DFT results

monoclinic H2CdO2, Ag_Cd, sublattice concentration 1/6 by LDA (remark: doubtful) -> theoretical maximum bandgap in the neighbourhood of the Fermi energy 0.461 eV; vs measured: H2CdO2 (P-3m1): band gap = 4.45 eV (nanostructure, 40 nm, optical absorption)
InRhF6 in R-3, Ni substituting for Rh, 1 in 4 by DD-RSH-CAM (remark: doubtful) -> theoretical maximum bandgap in the neighbourhood of the Fermi energy 4.571 eV, total magnetic moment per cell 3 Bohr magnetons
SrPbSn2O6 in Imm2, No. 44, neutral v_Sn, supercell size: 30 atoms by mBJ -> theoretical maximum bandgap in the neighbourhood of the Fermi energy 1.546 eV, theoretical energy separation between the highest filled and lowest empty states 0.949 eV
Mg2AgInSe4 in I-42m, No. 121, Au_Mg, x_Au = 10% by DD-r²SCANH -> theoretical maximum bandgap in the neighbourhood of the Fermi energy 1.252 eV, theoretical energy separation between the highest filled and lowest empty states 1.017 eV, total magnetic moment per cell 1 Bohr magnetons, largest atomic spin magnetic moment 0.254 Bohr magnetons
AgAlSnSe4 in I-4, No. 82, Cl_Se, sublattice concentration 1/20 by DD-RSH-CAM -> theoretical maximum bandgap in the neighbourhood of the Fermi energy 1.147 eV, theoretical energy separation between the highest filled and lowest empty states 1.147 eV, total magnetic moment per cell 1 Bohr magnetons, largest atomic spin magnetic moment 0.215 Bohr magnetons; vs measured: undoped AgAlSnSe4 (tetragonal): band gap = 1.85 eV
Ag4In2B2PSe7 in P1, middle pair by HSE06 -> theoretical maximum bandgap in the neighbourhood of the Fermi energy 0.907 eV, theoretical energy separation between the highest filled and lowest empty states 0.231 eV
cubic KTaO3, Cs_K, sublattice concentration 1/8 by HSE06 -> theoretical maximum bandgap in the neighbourhood of the Fermi energy 3.445 eV, theoretical energy separation between the highest filled and lowest empty states 3.445 eV; vs measured: undoped KTaO3 (Pm-3m): band gap = 3.5 eV (powder, diffuse reflectance)
Pb2SnSe2Te in P-3m1, No. 164 by HSE06 -> theoretical maximum bandgap in the neighbourhood of the Fermi energy 0.536 eV, theoretical energy separation between the highest filled and lowest empty states 0.536 eV
MgPt3O8 in R-3m by AK13 -> theoretical maximum bandgap in the neighbourhood of the Fermi energy 1.637 eV, theoretical energy separation between the highest filled and lowest empty states 0.113 eV
MgBeSi2As4 in I-4 by optB88-vdW -> theoretical maximum bandgap in the neighbourhood of the Fermi energy 1.237 eV, theoretical energy separation between the highest filled and lowest empty states 1.237 eV
Cd6S2Se3Te in P3m1, No. 156 by r²SCAN+D3(BJ) -> theoretical maximum bandgap in the neighbourhood of the Fermi energy 0.305 eV, theoretical energy separation between the highest filled and lowest empty states 0.305 eV
Cs2CaSe2 in C2/c, No. 15, P_Se, sublattice concentration 1/12 by vdW-DF2 (remark: doubtful) -> theoretical maximum bandgap in the neighbourhood of the Fermi energy 1.199 eV
BeSnPAs in I212121, No. 24 by mBJ -> theoretical maximum bandgap in the neighbourhood of the Fermi energy 1.296 eV, theoretical energy separation between the highest filled and lowest empty states 1.296 eV
MoGe5N8 in Pm, No. 6, middle dopant–dopant configuration by HSE06 (remark: doubtful: the moment doesn't fit the electron count, so bands are partly filled on this k-mesh) -> theoretical maximum bandgap in the neighbourhood of the Fermi energy 0.746 eV, theoretical energy separation between the highest filled and lowest empty states 0.000 eV, total magnetic moment per cell 2.5 Bohr magnetons, largest atomic spin magnetic moment 2.229 Bohr magnetons
K2CoS2 in Ibam, Rb substituting for K, 1 in 12 by HSE06 (remark: not the ground state) -> theoretical maximum bandgap in the neighbourhood of the Fermi energy 2.713 eV, theoretical energy separation between the highest filled and lowest empty states 2.713 eV, total magnetic moment per cell 18 Bohr magnetons, largest atomic spin magnetic moment 2.590 Bohr magnetons
cubic Hf3N4, Cr_Hf, sublattice concentration 1/12 by DD-RSH-CAM -> theoretical maximum bandgap in the neighbourhood of the Fermi energy 0.738 eV, theoretical energy separation between the highest filled and lowest empty states 0.349 eV, total magnetic moment per cell 2 Bohr magnetons, largest atomic spin magnetic moment 2.764 Bohr magnetons; vs measured: undoped Hf3N4 (cubic (c-Hf3N4), I-43d): band gap = 1.8 eV